When Sc₂SbSe (No. 166) is calculated with GAM, the mean atomic volume is 23.4 Å^3/atom.
When the barium strontium titanium oxide Ba₃SrTi₄O₁₀ (No. 139) is calculated with HSE06, the density of states within about 0.4 eV of the Fermi energy is 0.188 states/eV per atom, the degree of spin polarisation around EF is 44.96 % and the max. atomic spin moment ms is 0.194 Bohr magnetons.
When ScTaCoZn intermetallic (No. 99) is calculated with r²SCAN (remark: doubtful: the cells may be in different spin or electronic states, so their differences needn't come from the stated change), the crystallographic density Dx is 9.177 g/cc, the average nearest-neighbor distance is 2.671 Å, the a-axis length is 3.127 Å, the c-axis lattice parameter is 6.483 Å and the avg. NN distance at the Ta site (13 neighbors) is 2.828 Å.
We ran r²SCAN on Sn3SeTe2 (C2/c) (-0.8% biaxial strain in the (001) plane) and found that its mean atomic volume is 30.4 Å^3/atom.
When unstrained VPt3 (Pm-3m) is measured, the volume is 14.59 Å³/atom (diffraction). When VPt3 (Pm-3m) (+2% biaxial strain in the (001) plane) is calculated with r²SCAN-L, the mean atomic volume is 15.4 Å^3/atom.
We ran vdW-DF-cx on the chromium palladium boride Cr₂PdB₂ (No. 71) (remark: not the ground state; doubtful) and found that its density of states within about 0.2 eV of the Fermi energy is 0.660 states/eV per atom.
When the cesium gold germanide Cs₃AuGe₄ (No. 59) (-1.2% biaxial strain in the (001) plane) is calculated with r²SCAN, the longest Ge–neighbour distance in the first coordination sphere is 2.738 Å and the lattice strain perpendicular to the (001) planes is 0.325 %.
When carbon diselenide (No. 167) (at 1 GPa) is calculated with PET-OMat-S+D3(BJ) (machine-learned potential), the mean atomic volume is 26.0 Å^3/atom.
We ran HSE06+D3(BJ) on 1T-TiSe2 (P-3m1) (+0.75% uniaxial strain along [11-20]) and found that its density of states within about 0.2 eV of the Fermi energy is 0.074 states/eV per atom.
We ran PET-OMAD-S (machine-learned potential) on Zn₅CdS₅Se (No. 156) and found that its E_f is -0.75 eV/atom.
When CoIn8 (P-62m) (+1.5% biaxial strain in the (0001) plane) is calculated with r²SCAN, the a-axis length is 7.908 Å, the c-axis lattice parameter is 3.939 Å, the crystallographic density Dx is 7.608 g/cc, the average nearest-neighbor distance is 2.825 Å, the minimum first-shell distance around In is 2.713 Å and the longest In–neighbour distance in the first coordination sphere is 3.231 Å.
We ran rSCAN on BaSbO₃ (No. 12) (remark: doubtful: it includes the strain energy of another functional's geometry) and found that its E_f is -2.28 eV/atom.
When TaTcIrGa intermetallic (No. 131) is calculated with PBEsol, the density of states within about 0.2 eV of the Fermi energy is 0.141 states/eV per atom.
When CoTi₃Cu₄ intermetallic (No. 99) (on the lattice of CoNi3Cu4) is calculated with r²SCAN, the average nearest-neighbor distance is 2.416 Å and the avg. NN distance at the Ti site (12 neighbors) is 2.556 Å.
When LiTiZr2O6 (I4/m) is calculated with r²SCAN+SOC, the density of states within about 0.2 eV of the Fermi energy is 0.283 states/eV per atom.
When Au₂PbSiS₄ (No. 23) is calculated with TASK, the hole eff. mass (directional harmonic avg.) is 0.825 m₀.
We ran PBEsol on Mn₃Fe₃Pt₂Ni₂ intermetallic (No. 99) and found that its net magnetization is 1.81 Bohr magnetons per atom.
We ran M06-SX on Pd6Si (P4/mmm) (at 2 GPa) and found that its density of states within about 0.2 eV of the Fermi energy is 0.209 states/eV per atom.
We ran PBEsol on AgAu2CuIn2 (P3m1) and found that its mean atomic volume is 17.5 Å^3/atom.
When W₃TaS₇Te (No. 156) is calculated with r²SCAN+rVV10, the calculated band-gap energy is 0.00 eV.
When Sr3Y2MoO9 (P-3m1) (on the lattice of Ba3Y2MoO9) is calculated with HSE06, the calculated band-gap energy is 3.21 eV.
When TaNi (Pm-3m) is calculated with PBEsol+DMFT, the max. long-lived d moment (PM state) is 0.136 Bohr magnetons, the max. d-shell μ_inst is 1.060 Bohr magnetons and the quasiparticle mass renormalisation is 1.201.
We ran G0W0+BSE on zinc metagermanate (No. 38) and found that its n(589 nm) with excitonic effects is 1.740.
We ran PBEsol on Cs2RbInF6 (Fm-3m) and found that its shear modulus (VRH average) is 10.83 GPa, its Young's modulus (Voigt–Reuss–Hill average) is 29.30 GPa, its elastic tensor component C11 is 71.39 GPa, its elastic tensor component C12 is 13.96 GPa and its elastic tensor component C44 is 4.85 GPa.
We ran r²SCAN on vacancy-ordered double perovskite Rb2SeBr6 (Fm-3m) and found that its E_f is -1.17 eV/atom.
In experiments on unstrained Mn3N2 (I4/mmm), a = 2.977, c = 12.265 Å (powder, XRD Rietveld refinement). When trimanganese dinitride (No. 139) (+1% biaxial strain in the (001) plane) is calculated with PBEsol (remark: not the ground state), the a-axis length is 2.824 Å, the c-axis lattice parameter is 11.79 Å, the crystallographic density Dx is 6.812 g/cc, the average nearest-neighbor distance is 1.886 Å, the minimum first-shell distance around Mn is 1.853 Å and the longest Mn–neighbour distance in the first coordination sphere is 2.013 Å.
We ran PBEsol on the silver indium bismuth iodide Ag₂InBiI₆ (No. 146) and found that its incompressibility is 13 GPa.
When Mn₂GeAl (No. 123) is calculated with HSE03, the calculated band-gap energy is 0.00 eV.
We ran HSE06 on SnAl₃IrY₃Ge (No. 174) (+0.75% uniaxial strain along [11-20]) and found that its mean atomic volume is 20.7 Å^3/atom.
When rocksalt lanthanum monosulphide (No. 225) (on the lattice of ThS) is calculated with r²SCAN (remark: doubtful), the avg. Fermi velocity vF is 7.782 10⁵ m/s.
When MnCoZn₂ intermetallic (No. 139) is calculated with r²SCAN, the lowest optical-branch frequency at the BZ center (negative for an imaginary mode) is 173.1 cm-1.
When the titanium niobium tungsten selenide TiNb₂WSe₈ (No. 25) is calculated with LDA, the density of states within about 0.4 eV of the Fermi energy is 0.601 states/eV per atom and the max. atomic spin moment ms is 0.000 Bohr magnetons.